Calculations on Cu2Ba3Sb4 [No. 12] with r2SCAN+rVV10 yield a volume per atom of 31 Å^3/atom.
Calculations on Ir3Co2Fe3 [No. 47] with r2SCAN yield a volume per atom of 13 Å^3/atom.
Calculations on post-perovskite alumina with r2SCAN yield a volume per atom of 8 Å^3/atom. Experimentally, Al2O3 (R-3c) has a volume of 8.48 Å³/atom (diffraction).
With r2SCAN, we obtain for GaAu6Ag5 [No. 71] a volume per atom of 17 Å^3/atom.
Calculations on NaAgPuCl5 [C2/c] with r2SCAN+U yield a volume per atom of 30 Å^3/atom.
Calculations on Zn5HfSc4 [No. 123] with r2SCAN yield a volume per atom of 18 Å^3/atom.
With r2SCAN, we obtain for Pu2O2Te [No. 139] a volume per atom of 20 Å^3/atom.
With r2SCAN+rVV10, we obtain for Fr2AgScBr6 [Fm-3m] a volume per atom of 33 Å^3/atom.
With r2SCAN+rVV10, we obtain for antifluorite potassium telluride a volume per atom of 45 Å^3/atom. In the lab, it shows a volume of 45.15 Å³/atom (diffraction).
Calculations on Sn2CuPdLa [No. 129] with r2SCAN yield a volume per atom of 22 Å^3/atom.
With r2SCAN, we obtain for VMn3P4 [Pm] a volume per atom of 13 Å^3/atom.
Calculations on YbBCO (Cu3YbBa2O7) with r2SCAN yield a volume per atom of 13 Å^3/atom.
Calculations on Ga5Au7La [No. 44] with r2SCAN yield a volume per atom of 18 Å^3/atom.
With r2SCAN, we obtain for InPd2Ca [No. 194] a volume per atom of 21 Å^3/atom.
With r2SCAN+rVV10, we obtain for C5H5ClNO4Re [No. 14] a volume per atom of 12 Å^3/atom. As measured, C5H5ClNO4Re (P21/c) has a volume of 12.49 Å³/atom (170 K, diffraction).
With r2SCAN, we obtain for AgNi2CoN [No. 123] a volume per atom of 11 Å^3/atom.